First-principles data

Fe1 Mg3 O4 (Cmmm, no. 65) by LDA (remark: not the ground state; doubtful: it includes the strain energy of another functional's geometry) → formation energy per atom -2.54 eV per atom
Se2 Te2 V3 (C2/m, no. 12), magnetic ordering: ferromagnetic by r²SCAN (remark: doubtful: it relaxed to a cell whose proportions differ from the given one's by over 8%) → mean atomic volume 22.4 Å^3/atom
zinc-blende GaSb (F-43m), -2.4% biaxial strain in the (001) plane, other dimensions held by GGA-PBEsol → calculated lowest direct bandgap 0.309 eV [experimental value: unstrained GaSb (zincblende, F-43m): band gap 0.81 eV (4 K)]
Al2 F10 Ge1 Pb1 (C2, no. 5), in the PbGeGa2F10 lattice by GGA-PBEsol → conduction-band effective mass 0.80 m₀